We ran r2SCAN on NaEuAsS₄ (space group Ama2, no. 40) and found that its ΔEf is -1.13 eV per atom. We ran r2SCAN on Na₂ZnSiO₄ (sodium zinc orthosilicate) (space group Pc, no. 7) and found that its ΔEf is -2.35 eV per atom. When Ca5P3H (space group P63/mcm) is calculated with r2SCAN, the ΔEf is -1.26 eV per atom. When Ba₃Sr₂Si₂N₆ (space group C2/c, no. 15) is calculated with r2SCAN, the ΔEf is -1.16 eV per atom. When black phosphorus is calculated with r2SCAN+rVV10, the ΔEf is 0.00 eV per atom. As measured, P (red, triclinic) has a formation enthalpy of -17.6 kJ/mol, or -0.182 eV/atom (298 K). When silver zinc fluoride (Ag₃Zn₄F₁₂) (space group Im3̄, no. 204) is calculated with r2SCAN, the ΔEf is -2.08 eV per atom. We ran r2SCAN on La₄Cu₄O₄Se₃S (space group P4mm, no. 99) and found that its ΔEf is -2.23 eV per atom. We ran r2SCAN on strontium indium fluoride (Sr₂InF₇) (space group P2₁/c, no. 14) and found that its ΔEf is -3.70 eV per atom. We ran r2SCAN on ordered PbZr₀.₅Ti₀.₅O₃ (space group Cm, no. 8) and found that its ΔEf is -2.62 eV per atom. We ran r2SCAN on Ag₂P₂O₇ (space group C2/c, no. 15) and found that its ΔEf is -1.57 eV per atom. When MnAsSe₄ (space group C2/m, no. 12) is calculated with r2SCAN+rVV10, the ΔEf is -0.35 eV per atom. When CaGeWO₆ (space group P3̄1c, no. 163) is calculated with r2SCAN, the ΔEf is -2.43 eV per atom. When Bi₂Hg₃S₂Cl₈ (space group C2/m, no. 12) is calculated with r2SCAN+rVV10, the ΔEf is -0.94 eV per atom. We ran r2SCAN+rVV10 on beryllium cadmium tin arsenide (BeCdSn₂As₄) (space group I4̄, no. 82) and found that its ΔEf is -0.20 eV per atom. When NaLi3(NH2)4 (space group I-4) is calculated with r2SCAN, the ΔEf is -0.53 eV per atom. We ran r2SCAN on silver gold antimonide (Ag₆Au₁₂Sb) (space group R3̄, no. 148) and found that its ΔEf is 0.04 eV per atom. We ran r2SCAN on KPuO₂(CO₃) (space group P6₃/mmc, no. 194) and found that its ΔEf is -2.46 eV per atom. When rock-salt LuS (space group Fm-3m) is calculated with r2SCAN, the ΔEf is -2.07 eV per atom. Measurements on LuS (Fm-3m) find a formation enthalpy of -416.6 kJ/mol (powder, 298 K, Knudsen effusion mass spectrometry with Gibbs-Duhem integration). When bismuth scandium selenide (BiScSe₃) (space group R3m, no. 160) is calculated with r2SCAN+rVV10, the ΔEf is -1.17 eV per atom. We ran r2SCAN on BiCuW2O8 (space group P-1) and found that its ΔEf is -1.89 eV per atom. We ran r2SCAN+U on strontium manganese oxide (Sr₂Mn₂O₅) (space group Pbam, no. 55) and found that its ΔEf is -2.61 eV per atom. When ruthenium chromium germanide (Ru₂CrGe) (space group Fm3̄m, no. 225) is calculated with r2SCAN, the ΔEf is -0.30 eV per atom. We ran r2SCAN+U on barium iron scandium oxide (Ba₂FeScO₆) (space group Fm3̄m, no. 225) and found that its ΔEf is -2.71 eV per atom. We ran r2SCAN on hexagonal elpasolite Cs2NaAlF6 (space group R-3m) and found that its ΔEf is -3.44 eV per atom. When Na₂MgGeO₄ (space group Pc, no. 7) is calculated with r2SCAN, the ΔEf is -2.21 eV per atom. We ran r2SCAN+rVV10 on gadolinium nickel telluride (Gd₆NiTe₂) (space group P6̄2m, no. 189) and found that its ΔEf is -0.81 eV per atom. When Ag3BO3 (space group R-3c) is calculated with r2SCAN, the ΔEf is -1.03 eV per atom. When calcium bismuth oxide (Ca₂Bi₂O₇) (space group Imma, no. 74) is calculated with r2SCAN, the ΔEf is -1.86 eV per atom. We ran r2SCAN on lanthanum zirconium oxide (La₄Zr₃O₁₂) (space group P1̄, no. 2) and found that its ΔEf is -3.74 eV per atom. We ran r2SCAN on barium chromium sulfide (BaCr₅S₈) (space group C2/m, no. 12) and found that its ΔEf is -1.23 eV per atom. When AgReO₄ (silver perrhenate) (space group I4₁/a, no. 88) is calculated with r2SCAN, the ΔEf is -1.41 eV per atom. Experiment gives AgReO4 (I41/a) a formation enthalpy of -176 kcal/mol, or -1.27 eV/atom (298 K). When strontium calcium rhodium oxide (Sr₃CaRhO₆) (space group R3̄c, no. 167) is calculated with r2SCAN, the ΔEf is -2.59 eV per atom.